Simulation summary

According to r2SCAN, MgSiO₃ (Ibam) has a crystal density of 2.389 g/cc, a mean nearest-neighbour distance of 1.682 Å, a cell parameter a of 9.487 Å, a unit-cell parameter b of 10.76 Å, a c-axis lattice parameter of 5.468 Å and an average distance between Mg and its 4 nearest neighbours of 1.934 Å. As measured, MgSiO3 (orthorhombic) has a density of 3.198 g/cm³ (single crystal, 298 K, X-ray density). At the PET-OMAD-S (machine-learned potential) level, MgLaYAl (F-43m) shows a G_VRH of 23.97 GPa, a VRH Young's modulus of 61.52 GPa, a c11 of 59.51 GPa, a c12 of 41.10 GPa, a c44 of 44.50 GPa and a Poisson's ratio (Hill) of 0.283. At the LDA level, AuSnBi (F-43m) shows a Fermi velocity averaged over the Fermi surface of 7.699 10⁵ m/s. At the PBEsol level, wurtzite CdSe (P63mc) (+0.8% biaxial strain in the (11-20) plane) shows a min. optical phonon freq. at Γ (imag. as negative) of 31.76 cm⁻¹, an average lattice thermal conductivity at 300 K of 7.963 W/mK, a κ_lat ⊥ c at 300 K of 7.697 W/mK, a c-axis lattice thermal conductivity at 300 K of 8.494 W/mK and an isotropic average of the lattice thermal conductivity tensor at 300 K in the absence of isotopic disorder of 8.171 W/mK. Measurements on unstrained CdSe (hexagonal, P63mc) find a thermal conductivity of 6.9 W/(m K) (single crystal, along c). Measurements on unstrained CdSe (hexagonal, point group 6mm, P63mc) find a thermal conductivity of 6.2 W/(m K) (single crystal, in the basal plane, 293 K). Measurements on unstrained CdSe (wurtzite, P63mc) find a thermal conductivity of 6.2 W/(m K) (single crystal). According to N12, Cd3Hg2S4Te (Imm2) (at 4 GPa) has a min. optical phonon freq. at Γ (imag. as negative) of 17.34 cm⁻¹. According to DSH, PNO (Cc) (+3% biaxial strain in the (001) plane, other dimensions held) has a computed band gap of 8.51 eV. According to LDA, MoNiSn (P6₃/mmc) (at the lattice parameters of NbNiSn) has a total magnetic moment per atom of 0.00 Bohr magnetons per atom. At the PBEsol level, Ca₂Sn₂SiP (P4mm) shows an E_form of -0.47 eV/atom. According to r2SCAN+D3(BJ), Rh₂PdSn (I4/mmm) has a DOS near E_F (about ±0.2 eV) of 1.228 states/eV per atom, a Fermi velocity averaged over the Fermi surface of 2.770 10⁵ m/s, an orientationally averaged unscreened plasma frequency of 4.932 eV, a free-carrier plasma energy in the ab plane of 4.540 eV, a c-axis unscreened plasma energy of 5.635 eV and an orientation-averaged ρλ product of 8.102 10⁻¹⁶ Ω m². According to r2SCAN+SOC, WHfSi₂ (P2₁/m) has a computed band gap of 0.00 eV. According to PBEsol, Be2C3 (Pnnm) (+1.2% uniaxial strain along [010]) has an energy relative to the unstrained structure of 0.755 meV per atom and an axial stress under uniaxial loading (tensile positive) of 2.482 GPa. At the PET-OMat-S (machine-learned potential) level, WTiCN (R3m) (at 7.5 gigapascals) shows a V/N of 9.9 Å^3/atom. According to MVS, Cd₂MnI₅Cl (Cm) (uniaxially strained by -3% along [100]) has a highest spin moment of any atom of 4.508 μB. At the rVV10 level, tetradymite-type Bi₂Te₂Se (R3̄m) (+3.6% [112̄0]/[11̄00] shear strain) (remark: without LO-TO splitting) shows a highest phonon wavenumber at q = 0 (without LO–TO splitting) of 142 cm⁻¹. In the lab, unstrained Bi2Te2Se (R-3m) shows a highest zone-centre phonon of 157.7 cm⁻¹ (8 K, Raman scattering). According to LDA, AsSAt (P2₁/m) has a min. optical phonon freq. at Γ (imag. as negative) of 51.73 cm⁻¹. At the PBEsol level, NiPdZn₂As₂ (P4̄m2) (uniaxially strained by -1.5% along [100]) shows a min. optical phonon freq. at Γ (imag. as negative) of 70.03 cm⁻¹. According to PBEsol, Ca₂HFCl₂ (P4̄m2) has a Debye temperature (elastic) of 414.2 K. At the optB88-vdW level, K2LiSb (F-43m) shows an E_form of -0.49 eV/atom. According to HSE06, hexagonal GaP ((101̄0) biaxial strain, ε_∥ = +1.5%, ε_⊥ = 0) has a computed direct gap E_g,dir of 2.115 eV. Experiment gives GaP (P63mc) a band gap of 2.19 eV (nanostructure, film, 10 K, photoluminescence excitation). At the rVV10 level, NbSeS (Pm) (remark: doubtful: the cell and its end members may not have kept one structure) shows an excess enthalpy over a mechanical mixture of R3m NbSe₂ and R3m NbS₂ of -0.567 meV per atom. At the r2SCAN level, Zr₂B (R3m) shows a V/N of 17.1 Å^3/atom. According to optB86b-vdW, ordered Sn₀.₄Ge₀.₆ (R3m) has a DOS near E_F (about ±0.2 eV) of 0.059 states/eV per atom. According to LDA, ordered Sn₀.₂₅Ge₀.₁₂₅Si₀.₆₂₅ (Cmm2) (remark: doubtful: it includes the strain energy of another functional's geometry) has an E_form of 0.10 eV/atom. At the vdW-DF3-opt1 level, In₂NAs (R3m) shows a V/N of 21.5 Å^3/atom. At the r2SCAN level, Pb₆CdTe₇ (I4/mmm) shows an E_form of -0.49 eV/atom. At the HSE06+D3 level, TeAsBr (P3m1) (at the lattice parameters of TeAsCl) shows a mean nearest-neighbour distance of 2.774 Å and a mean bond length between the Br site and its 3 nearest neighbours of 2.856 Å. According to rVV10, Nb₂ZnCl₆ (C2/m) has a min. optical phonon freq. at Γ (imag. as negative) of 71.48 cm⁻¹. According to PET-MAD-S 1.6 (machine-learned potential), Mg3ZnO4 (Pmmm) has an average lattice thermal conductivity at 300 K of 17.35 W/mK and an isotropic average of the lattice thermal conductivity tensor at 300 K in the absence of isotopic disorder of 17.96 W/mK. According to PET-OMat-S (machine-learned potential), ordered Mg₀.₅Cd₀.₅Y (P4mm) has a bulk modulus B_0 of 40 GPa. According to r2SCAN, Sc3Sb2Se (P-3m1) (on the lattice of Y3Sb2Se) has a DOS near E_F (about ±0.2 eV) of 0.495 states/eV per atom, an orientationally averaged unscreened plasma frequency of 3.221 eV, a free-carrier plasma energy in the ab plane of 3.281 eV, a c-axis unscreened plasma energy of 3.097 eV, an orientation-averaged ρλ product of 23.53 10⁻¹⁶ Ω m² and a bulk resistivity × MFP, basal plane of 22.69 10⁻¹⁶ Ω m². According to Stillinger-Weber (force field), Cd3Hg3Se2Te4 (Cm) has a V/N of 31.7 Å^3/atom. According to r2SCAN, BeCdSn2As4 (I-42m) has a V/N of 25.0 Å^3/atom.